Experiment gives VNi2 (Immm) a = 2.559, b = 3.549, c = 7.641 Å (diffraction, on the paper's own axes). According to DFT (r2SCAN), Pt2Mo-type VNi2 in Immm (-1.6% biaxial strain in the (001) plane) has a lattice constant a of 2.463 Å, a lattice constant b of 3.475 Å, a lattice constant c of 7.629 Å, a density of 8.565 g/cm³, a mean distance to the nearest neighbour of 2.463 Å and a shortest distance from Ni to its first shell of neighbours of 2.463 Å.
According to DFT (PBEsol), GeSi7C2 in R3m (-2% biaxial strain in the (0001) plane) (remark: without LO-TO splitting) has a highest zone-center phonon of 743 cm⁻¹.
At the DFT (PBEsol) level, cubic Ba2RhVO6 in Fm-3m (remark: without LO-TO splitting) shows a highest zone-center phonon of 708 cm⁻¹.
According to RPA@r²SCAN, PdCu2Sn2 in P-6m2 has a formation energy of -0.18 eV per atom.
At the optPBE-vdW level, monoclinic Mg4SbPN6 in Cm shows a hole mass (harmonic mean over directions) of 1.471 m_e.
According to WC, orthorhombic MoCu in Pmma has a density of states within about 0.2 eV of the Fermi level of 0.750 states/eV per atom and a mean Fermi velocity of 3.752 10⁵ m/s.
At the DFT (r2SCAN) level, orthorhombic Tl2SBr3Cl3 in Fmm2 (remark: doubtful: the cell and its end members may not have kept one structure) shows an energy of mixing from Tl2SCl6 and Tl2SBr6 in the Fm-3m structure of 3.375 meV/atom.
At the PET-OMat-S+D3(BJ) (machine-learned potential) level, orthorhombic CsRbPb2Cl6 in Pmn2_1 shows a lowest optical phonon at the zone centre (negative if imaginary) of 20.51 cm⁻¹.
According to HISS, rhombohedral Mg2Zn3S4Te in R3m has a calculated smallest direct gap of 1.510 eV.
At the hybrid DFT (HSE06) level, 2H-VSe2 in P63/mmc shows a calculated band gap of 0.64 eV.
At the hybrid DFT (HSE06) level, KIBr2 in P63/mmc shows a formation energy of -1.07 eV per atom.
According to hybrid DFT (HSE06), cubic Ti6IrSb in Pm-3 has a volume of 16.5 Å³ per atom.
At the r²SCAN+rVV10 level, tetragonal Zr6Ti4MgAg in I4/mmm shows a volume of 20.3 Å³ per atom.
According to DFT (r2SCAN), monoclinic GaAl3P3Sb in Cm (pressure: 2 GPa) has a calculated smallest direct gap of 0.713 eV.
According to hybrid DFT (HSE06), rhombohedral Na2Li2CaP2 in R-3m (remark: doubtful) has a hole mass (harmonic mean over directions) of 0.426 m_e.
At the hybrid DFT (HSE06) level, tetragonal Mo5CuAl2 in P-4m2 shows a density of states within about 0.2 eV of the Fermi level of 0.476 states/eV per atom.